Computed values

ordered Rb1.5Na0.5WO4 in P-3m1, #164, S_O (2-fold site), 1 in 24; DFT (r2SCAN); lattice parameter along the a axis 6.156 angstrom; cell length c 8.072 angstrom; average distance from the dopant site to its nearest neighbor 2.201 angstrom; relative change in volume per atom 2.386 %
Hf3Ni4As4 in P1; DFT (r2SCAN); lattice parameter along the a axis 3.789 angstrom; lattice parameter b 6.382 angstrom; cell length c 7.183 angstrom
ordered MoS0.6Se1.4 in Cm, #8, Te_S (site 2 of 3), 11.1% Te; r²SCAN+D3(BJ); lattice parameter along the a axis 16.03 angstrom; lattice parameter b 3.275 angstrom; cell length c 11.46 angstrom; average distance from the dopant site to its 3 nearest neighbors 2.691 angstrom; relative change in volume per atom 1.660 %
FeMgC2O6 in R-3, #148, Cd_Fe, 1 in 4; DFT (r2SCAN); lattice parameter along the a axis 4.691 angstrom; cell length c 15.25 angstrom; average distance from the dopant site to its 6 nearest neighbors 2.271 angstrom; relative change in volume per atom 2.577 %
SrRuO3 (SRO) in C222_1, #20, Pb_Sr (10-fold site), 1 in 8; DFT (r2SCAN); lattice parameter along the a axis 5.608 angstrom; lattice parameter b 9.599 angstrom; cell length c 9.360 angstrom; average distance from the dopant site to its 10 nearest neighbors 2.744 angstrom; relative change in volume per atom 0.329 %
AgAlTe2 in P-4m2; hybrid DFT (HSE06); lattice parameter along the a axis 4.314 angstrom; cell length c 6.605 angstrom; ρ 5.268 g cm⁻³; nearest-neighbor distance averaged over all atoms 2.684 angstrom; average distance from Te to its 4 nearest neighbors 2.718 angstrom
HfMnF6 in R-3, #148, Lu_Hf, 1 in 4; DFT (r2SCAN) (remark: doubtful: the cells may differ in a second way, such as a distortion that only some of them made, so their differences needn't come from the stated change); lattice parameter along the a axis 5.725 angstrom; cell length c 14.14 angstrom; relative change in volume per atom -2.854 %
BaAg2GeSe4 in I222; DFT (r2SCAN); lattice parameter along the a axis 7.045 angstrom; lattice parameter b 7.389 angstrom; cell length c 8.335 angstrom [expt.: a = 7.058, b = 7.263, c = 8.263 Å (on the paper's own axes)]